Simulation summary

Compound; Symmetry; System; experimental value; Functional; Remark; Result
2H-BaNiO3; P63/mmc, No. 194; ε_[0001] = -2%, uniaxial; -; r²SCAN+rVV10; -; "energy relative to the unstrained cell 4.567 meV/atom; uniaxial stress, positive in tension -5.675 GPa"
monoclinic HfTi4Mn; C2/m, No. 12; (001) biaxial strain, ε∥ = -3.6%, ε⊥ = 0; -; MACE-MPA-0 (machine-learned potential); without LO-TO splitting; highest zone-center phonon frequency 258 cm-1
CdHgS2; P-4m2; at 8 GPa; -; r2SCAN meta-GGA; -; theoretical band gap 0.76 eV
Te2Se; R3m; -2% biaxial strain in the (0001) plane; -; MACE-MPA-0+D3(BJ) (machine-learned potential); -; "energy relative to the unstrained cell 4.801 meV/atom; mean in-plane stress, positive in tension -1.346 GPa"
tetragonal VPt3Zn2; P4/mmm, No. 123; -; -; r²SCAN-L; -; density of states within about 0.2 eV of the Fermi level 0.546 states/eV per atom
orthorhombic MgBe3Se3Te; Pmm2, No. 25; -; -; TPSS; -; theoretical smallest direct gap 2.232 eV
Cu2SiSe3; Imm2; at 0.5 GPa; -; PET-OMat-S (machine-learned potential); without LO-TO splitting; highest zone-center phonon frequency 409 cm-1
orthorhombic MgMn3STe3; Amm2, No. 38; -; -; PET-OMat-S (machine-learned potential); not the ground state; volume 30.0 Å³/atom
Li2TlGaTe4; I-4; +2% uniaxial strain along [001], other dimensions held; -; r2SCAN meta-GGA; -; "lowest optical phonon at the zone centre (negative if imaginary) 41.93 cm⁻¹; mean electronic relative permittivity 7.795; long-wavelength refractive index (mean over directions) 2.792"
orthorhombic NbCoPd; Imm2, No. 44; -; -; RPA@PBEsol; doubtful: it includes the strain energy of another functional's geometry; energy of mixing from NbPd2 and NbCo2 in the Immm structure 58.51 meV/atom
tetragonal KN3; -; uniaxial strain ∥ [100]: -3%, transverse dimensions constant; -; HSE06 hybrid DFT; -; theoretical smallest direct gap 5.556 eV
cubic Hf3N4; I-43d, No. 220; ε_[110] = +3%, uniaxial; unstrained Hf3N4 (I-43d): volume = 10.75 Å³/atom (diffraction); HSE06 hybrid DFT; -; volume 10.9 Å³/atom
ScHfTi2N4; P2/m; -; -; DFT-LDA; doubtful: it includes the strain energy of another functional's geometry; formation energy -2.22 eV/atom
cubic V6PtGa; Pm-3, No. 200; -; -; DFT (PBEsol); without LO-TO splitting; highest zone-center phonon frequency 273 cm-1
monoclinic Rb3BAs2; C2/c, No. 15; under 1.5 GPa; -; DFT (PBEsol); -; theoretical smallest direct gap 1.731 eV
tetragonal MgGa2SnAs4; I-42m, No. 121; -; -; r²SCAN0; -; theoretical smallest direct gap 1.915 eV
monoclinic AgHTe; P21/m, No. 11; cell parameters taken from NaHTe; -; r2SCAN meta-GGA; -; theoretical band gap 0.66 eV
tetragonal VWRh6; P4/mmm, No. 123; -; -; PET-MAD-S 1.6 (machine-learned potential); -; formation energy -0.34 eV/atom
rhombohedral ZnAlPS; R3m, No. 160; -; -; TASK; -; hole mass (harmonic mean over directions) 0.420 m_e
triclinic W8NbMo; P-1, No. 2; -4.5% equibiaxial strain in (001); -; r2SCAN meta-GGA; -; "longest distance from Nb to its first shell of neighbours 2.819 Å; strain normal to the (001) plane 4.286 %"
tetragonal CdMg2SeTe2; I-4m2, No. 119; -; -; DFT (PBEsol); -; mean electron effective mass 0.13 m_e
tetragonal Mg5Se2Te3; I-4m2, No. 119; -; -; vdW-DF-C09; -; lowest optical phonon at the zone centre (negative if imaginary) 36.05 cm⁻¹
Ba2BeAs2; Cmc21; -; -; r2SCAN meta-GGA; -; volume 30.8 Å³/atom
CuPt7Ge2; Cm; -; -; r²SCAN+rVV10; -; formation energy -0.22 eV/atom
monoclinic Mn3FeAu2C2; Pm, No. 6; -; -; DFT-LDA; doubtful: it includes the strain energy of another functional's geometry; formation energy 0.05 eV/atom
tetragonal Hf3TiPd2; P4mm, No. 99; (001) biaxial strain, ε∥ = -2.4%, ε⊥ = 0; -; DFT (PBEsol); -; "density of states within about 0.2 eV of the Fermi level 0.647 states/eV per atom; energy relative to the unstrained cell 22.26 meV/atom; mean in-plane stress, positive in tension -8.737 GPa"
monoclinic Cs2AcLaSe2S2; P2/m, No. 10; -; -; r²SCAN+SOC; -; formation energy -2.13 eV/atom
rhombohedral Hf2Ti3Ir; R-3m, No. 166; -; -; r2SCAN meta-GGA; -; volume 18.0 Å³/atom
tetragonal Ti3Mo2Al; P4/mmm, No. 123; -; -; OFR2; -; formation energy -0.24 eV/atom
B1 AlN; -; -; AlN (F-43m): smallest direct gap = 5.93 eV (film, spectroscopic ellipsometry); N12; -; theoretical smallest direct gap 5.982 eV
chalcopyrite ZnSiAs2; -; under 2 GPa; -; DFT (PBEsol); -; lowest optical phonon at the zone centre (negative if imaginary) 69.01 cm⁻¹
tetragonal Co2RuSi2; I4/mmm, No. 139; (001) biaxial strain, ε∥ = +2%, ε⊥ = 0; -; mBEEF; -; net magnetic moment 0.35 μB/atom